Simulation summary

monoclinic lithium copper oxide LiCuO₂ [C2/m, no. 12]; DFT (PBEsol); a-axis lattice constant: 5.734 Å; lattice constant b: 2.706 Å; unit cell dimension c: 5.505 Å; density: 4.573 g/cc; average nearest-neighbor distance ⟨dNN⟩: 1.899 Å; lattice angle β of the conventional cell: 119.4 °
hexagonal indium iron oxide InFeO₃ [P6₃/mmc, no. 194], Cl on the O site (ClO) (4-fold site), doped with 16.7% chlorine; DFT-LDA; a-axis lattice constant: 3.326 Å; unit cell dimension c: 13.18 Å; average distance from the dopant site to its nearest neighbor: 2.660 Å; lattice volume change on a per-atom basis: 16.62 %
NaCl-type hafnium carbide; DFT-LDA; a-axis lattice constant: 4.578 Å; density: 13.19 g/cc; average nearest-neighbor distance ⟨dNN⟩: 2.289 Å; smallest interatomic separation: 2.289 Å; vs lab value: a = 4.635 Å, density = 12.6 g/cm³ (NaCl type)
epsilon-FeSi-type nickel monosilicide; DFT (PBEsol); a-axis lattice constant: 4.476 Å; density: 6.426 g/cc; average nearest-neighbor distance ⟨dNN⟩: 2.347 Å; smallest interatomic separation: 2.347 Å; vs lab value: NiSi (B31 (MnP type), Pnma): density = 5.86 g/cm³
hexagonal tantalum tungsten selenide TaWSe₄ [P6̄m2, no. 187], Sc on the Ta site (ScTa), site fraction 1/4; PBE+D3(BJ); a-axis lattice constant: 3.389 Å; unit cell dimension c: 12.51 Å; average of the 6 shortest interatomic distances from the doping site: 2.635 Å; lattice volume change on a per-atom basis: 1.284 %
In3AsP2 [P4mm]; DFT (PBE); a-axis lattice constant: 3.996 Å; unit cell dimension c: 8.595 Å; density: 5.823 g/cc; average nearest-neighbor distance ⟨dNN⟩: 2.617 Å; smallest interatomic separation: 2.382 Å
rhombohedral ordered SnS₁.₂₅Se₀.₇₅ [R3m, no. 160], Br on the S site (BrS) (site 3 of 3), doped with 10% bromine; DFT-LDA; a-axis lattice constant: 7.420 Å; unit cell dimension c: 18.09 Å; average of the 3 shortest interatomic distances from the doping site: 2.861 Å; lattice volume change on a per-atom basis: 1.162 %
L12 AlCu3 [Pm-3m]; DFT (PBE); a-axis lattice constant: 3.698 Å
chalcopyrite copper indium sulfide; DFT (PBE); a-axis lattice constant: 5.571 Å; unit cell dimension c: 11.22 Å; density: 4.624 g/cc; average nearest-neighbor distance ⟨dNN⟩: 2.374 Å; smallest interatomic separation: 2.327 Å; vs lab value: a = 5.528, c = 11.08 Å (chalcopyrite, 298 K), density = 4.8 g/cm³ (roquesite, calculated from X-ray cell)
rhombohedral ordered Hf₀.₅Zr₀.₅ [R3̄m, no. 166], Sc on the Hf site (ScHf), doped with 12.5% scandium; DFT (PBE); a-axis lattice constant: 3.187 Å; unit cell dimension c: 15.62 Å; average of the 12 shortest interatomic distances from the doping site: 3.196 Å; lattice volume change on a per-atom basis: 0.105 %
corundum-type indium oxide, Hg on the In site (HgIn), site fraction 1/12; r2SCAN meta-GGA; a-axis lattice constant: 5.542 Å; unit cell dimension c: 14.64 Å; average of the 6 shortest interatomic distances from the doping site: 2.319 Å; lattice volume change on a per-atom basis: 1.199 %
orthorhombic SnGeSi₂O₈ [Immm, no. 71], Sb on the Sn site (SbSn), site fraction 1/4; DFT (PBEsol); a-axis lattice constant: 5.772 Å; lattice constant b: 6.181 Å; unit cell dimension c: 6.330 Å; average of the 6 shortest interatomic distances from the doping site: 2.012 Å; lattice volume change on a per-atom basis: 1.123 %
monoclinic Sb₂As₂Se₃Te₃ [Cm, no. 8], I on the Se site (ISe) (site 1 of 3), site fraction 1/9; PBE+D3(BJ); a-axis lattice constant: 7.056 Å; lattice constant b: 4.098 Å; unit cell dimension c: 18.88 Å; average of the 6 shortest interatomic distances from the doping site: 3.116 Å; lattice volume change on a per-atom basis: 1.572 %
monoclinic tantalum niobium oxide TaNbO₅ [P2/m, no. 10], Zr on the Nb site (ZrNb), site fraction 1/4; DFT (PBEsol); a-axis lattice constant: 3.858 Å; lattice constant b: 7.742 Å; unit cell dimension c: 6.893 Å; average of the 6 shortest interatomic distances from the doping site: 2.077 Å; lattice volume change on a per-atom basis: 1.459 %
monoclinic Fe-Co-Ni compound FeCo₂Ni₂ [C2/m, no. 12]; DFT (PBEsol); a-axis lattice constant: 8.137 Å; lattice constant b: 2.460 Å; unit cell dimension c: 6.053 Å; density: 9.153 g/cc; average nearest-neighbor distance ⟨dNN⟩: 2.449 Å; lattice angle β of the conventional cell: 119.3 °
NiAs-type platinum monobismuthide, Sn on the Bi site (SnBi), doped with 12.5% tin; DFT (PBEsol); a-axis lattice constant: 4.332 Å; unit cell dimension c: 5.489 Å; average of the 6 shortest interatomic distances from the doping site: 2.759 Å; lattice volume change on a per-atom basis: -1.365 %
CoNiSi4 [P4/mmm], Pt substituting for Ni, 1 in 4; DFT (PBE); a-axis lattice constant: 3.833 Å; unit cell dimension c: 5.473 Å; average of the 8 shortest interatomic distances from the doping site: 2.463 Å; lattice volume change on a per-atom basis: 3.191 %
YAlO3 [Imma]; DFT (PBEsol); a-axis lattice constant: 5.197 Å; lattice constant b: 7.416 Å; unit cell dimension c: 5.240 Å
orthorhombic Pt-Cu compound PtCu₂ [Immm, no. 71]; DFT (PBE); a-axis lattice constant: 2.732 Å; lattice constant b: 3.679 Å; unit cell dimension c: 7.964 Å; density: 13.37 g/cc; average nearest-neighbor distance ⟨dNN⟩: 2.636 Å; smallest interatomic separation: 2.634 Å
monoclinic HfSSe [P2₁/m, no. 11]; r²SCAN+D3(BJ); a-axis lattice constant: 6.086 Å; lattice constant b: 3.684 Å; unit cell dimension c: 6.370 Å; density: 6.732 g/cc; average nearest-neighbor distance ⟨dNN⟩: 2.571 Å; lattice angle β of the conventional cell: 90.75 °
orthorhombic ordered PtGe₀.₅Si₀.₅ [Pmma, no. 51], As on the Ge site (AsGe), site fraction 1/8; r2SCAN meta-GGA; a-axis lattice constant: 4.949 Å; lattice constant b: 4.977 Å; unit cell dimension c: 4.997 Å; average of the 6 shortest interatomic distances from the doping site: 2.575 Å; lattice volume change on a per-atom basis: 0.625 %
Ga4Sb3P [P-43m], Cd substituting for Ga, 1 in 16; r2SCAN meta-GGA; a-axis lattice constant: 5.982 Å; average of the 4 shortest interatomic distances from the doping site: 2.707 Å; lattice volume change on a per-atom basis: 1.002 %
ZnSiN2 [P3m1], under +1.2% of biaxial strain in the (0001) plane (on the ordered crystal's own axes); DFT (PBE); a-axis lattice constant: 3.109 Å; unit cell dimension c: 5.245 Å
MgCdZnO3 [P3m1]; DFT (PBE); a-axis lattice constant: 3.365 Å; unit cell dimension c: 8.423 Å
rhombohedral Ge₂SiN₄ [R3m, no. 160], Ga on the Ge site (GaGe) (4-fold site), site fraction 1/8; DFT (PBEsol); a-axis lattice constant: 5.714 Å; unit cell dimension c: 14.05 Å; average of the 4 shortest interatomic distances from the doping site: 1.908 Å; lattice volume change on a per-atom basis: 0.758 %
tetragonal barium calcium tungsten oxide BaCaW₂O₈ [I4̄, no. 82]; r2SCAN meta-GGA; a-axis lattice constant: 5.469 Å; unit cell dimension c: 11.99 Å
cubic vanadium carbide; r2SCAN meta-GGA; a-axis lattice constant: 4.148 Å; density: 5.858 g/cc; average nearest-neighbor distance ⟨dNN⟩: 2.074 Å; smallest interatomic separation: 2.074 Å; vs lab value: a = 4.182 Å (NaCl type), density = 5.83 g/cm³ (fcc, from lattice parameter)
tetragonal ordered PbSe₀.₅Te₀.₅ [P4mm, no. 99]; r2SCAN meta-GGA; a-axis lattice constant: 4.502 Å; unit cell dimension c: 6.455 Å
NaScO2 [R-3m], Sr substituting for Na, under +4.5% of biaxial strain in the (0001) plane, 1 in 7; DFT (PBEsol); a-axis lattice constant: 3.292 Å; unit cell dimension c: 16.12 Å; average of the 6 shortest interatomic distances from the doping site: 2.487 Å; lattice volume change on a per-atom basis: 1.435 %
orthorhombic lithium indium tin oxide LiInSnO₄ [Pmc2₁, no. 26]; DFT (PBE); a-axis lattice constant: 3.230 Å; lattice constant b: 5.203 Å; unit cell dimension c: 10.45 Å
tetragonal potassium iron arsenide KFe₂As₂ [I4/mmm, no. 139]; DFT (PBE); a-axis lattice constant: 3.739 Å; unit cell dimension c: 14.23 Å; density: 5.016 g/cc; average nearest-neighbor distance ⟨dNN⟩: 2.554 Å; smallest interatomic separation: 2.340 Å; vs lab value: a = 3.841, c = 13.837 Å (ThCr2Si2-type tetragonal (122-type), powder)
trigonal cadmium mercury zinc sulfide CdHgZnS₃ [P3m1, no. 156], In on the Zn site (InZn), (0001) biaxial strain ε∥ = +2% (ordered-cell indexing), 1 of 4 sublattice sites; DFT (PBE); a-axis lattice constant: 4.170 Å; unit cell dimension c: 10.10 Å; average of the 4 shortest interatomic distances from the doping site: 2.594 Å; lattice volume change on a per-atom basis: 1.803 %